[HSE06] Hf₂ZnC (space group #194), B dopant on a C site (B_C), 1/8 substitution: N(E) within ~0.4 eV of EF = 0.431 states/eV per atom
[LDA] Ca5NbN4F2 (space group Amm2), neutral Ca vacancy (4-fold site), 36-atom cell: N(E) within ~0.4 eV of EF = 0.088 states/eV per atom
[SOGGA] Nb₃GaC (space group #63) (remark: doubtful: it includes the strain energy of another functional's geometry): formation energy = -0.58 eV per atom
[HSE06] Ti2Hf2MoC5 (space group R-3m), neutral B interstitial, 40-atom cell: N(E) within ~0.4 eV of EF = 0.202 states/eV per atom
[rev-vdW-DF2] α-diarsenic triselenide, Te dopant on a Se site (Te_Se) (site 1 of 3), 1/24 substitution (remark: doubtful: it includes the strain energy of another functional's geometry): substitutional energy = 0.38 eV
[PBEsol] Ti2Co7, (001) film, about 12 Å thick, with Ni for the outermost Co: N(E) within ~0.2 eV of EF = 1.278 states/eV per atom, spin polarisation near the Fermi level = -37.34 %, largest local spin magnetic moment μ_spin = 1.271 μB
[HSE06] SrNiIn₄ (space group #63), (110)-oriented surface, 12.9 Å thick layer (remark: doubtful: it includes the strain energy of another functional's geometry): specific surface energy = 0.81 J m-2
[PBEsol] CaRh₂GaGe (space group #129), (100)-oriented surface, 6.2 Å thick layer: N(E) within ~0.2 eV of EF = 0.452 states/eV per atom
[MACE-MPA-0 (machine-learned potential)] La₄PtCu₃ (space group #25): VRH shear modulus G = 11.13 GPa, VRH Young's modulus = 30.76 GPa, highest phonon frequency at q = 0 for the cell used in the calculation = 121.3 cm-1, ν (Hill average) = 0.382, vL (polycrystal) = 2.748 km s⁻¹, polycrystalline shear wave velocity = 1.199 km s⁻¹
[PBEsol] In2GaPAs2 (space group P1), neutral Ga vacancy, 36-atom cell, from the pure elements: ΔEf = 3.44 eV
[r²SCAN+SOC] In₄N₂AsSb (space group #25), neutral vacancy on the Sb sublattice (V_Sb), 32-atom host supercell: N(E) within ~0.4 eV of EF = 0.207 states/eV per atom
[r2SCAN] HfMoN (space group #156): lattice parameter along the a axis = 3.148 Å, unit cell dimension c = 4.787 Å
[rVV10] Mo3SnS6Se2 (space group P3m1), neutral S vacancy (site 6 of 6), 36-atom cell: N(E) within ~0.4 eV of EF = 0.168 states/eV per atom
[r2SCAN] MoRuAl (space group #107): N(E) within ~0.4 eV of EF = 0.478 states/eV per atom
[r2SCAN] ordered AgCd₀.₅Zn₁.₅GaS₄ (space group #1), Cl dopant on a S site (Cl_S) (site 2 of 8), 1/16 substitution: net spin magnetization integrated over the cell = 1 μB, largest local spin magnetic moment μ_spin = 0.253 μB
[r2SCAN] ordered Ge₀.₇₅Si₀.₂₅C (space group #6), neutral C on the Ge site (C_Ge) (1-fold site), 32-atom host supercell: average displacement of first-nearest-neighbor atoms away from the defect site = -0.154 Å, maximum atomic displacement in the host lattice = 0.712 Å
[PBEsol] Zr6MnSi2 (space group P31m), neutral Si vacancy, 27-atom cell, from the pure elements: ΔEf = 3.60 eV
[HSE06] HfTa₃C₂As₂ (space group #156): calculated Eg = 0.00 eV
[rVV10] ZnSe (space group P4/nmm): VRH shear modulus G = 16.91 GPa, VRH Young's modulus = 42.17 GPa, elastic constant C11 = 78.77 GPa, elastic constant C12 = 15.34 GPa, elastic constant C13 = 18.60 GPa, elastic constant C33 = 24.75 GPa; vs lab value: ZnSe (F-43m): shear modulus 29.1 GPa, Young's modulus 70.97 GPa
[LDA] ordered PtSe₁.₅Te₀.₅, neutral vacancy on the Pt sublattice (V_Pt) (next to 4 Se and 2 Te) in a sheet, 24-atom supercell, elemental reference states (remark: doubtful: it includes the strain energy of another functional's geometry): ΔEf = 2.19 eV
[LDA] Sc3Ir2Cu (space group Cmmm), (100) surface, 6.8 Å film: calculated Eg = 0.00 eV
[LDA] Mg₂Rh₅GaB₂ (space group #127), Cd dopant on a Ga site (Cd_Ga), 1/4 substitution (remark: doubtful: it includes the strain energy of another functional's geometry): substitutional energy = 1.77 eV
[HSE06] TiPo (space group P63/mmc), (10-10) surface, 12.9 Å film: calculated Eg = 0.00 eV
[HSE06] Sc₃SbSe₂ (space group #15): N(E) within ~0.4 eV of EF = 0.433 states/eV per atom